Computed values

crystal; symmetry; system; theory; volume [Å³ per atom]; observed
GaN; P63/mmc; at 1.5 GPa; DFT-LDA; 14.0; GaN (P63mc) at ambient pressure: volume 11.52 Å³/atom (diffraction)
TiTaAl6; #12; -; DFT (PBEsol); 15.6; -
germanium carbide (GeC); #51; -; PET-OMat-S (machine-learned potential); 12.5; -
L10 PtZn; #123; under biaxial strain of -3.6% in the (001) plane; DFT (PBEsol); 13.6; unstrained PtZn (P4/mmm): volume 14.40 Å³/atom (diffraction)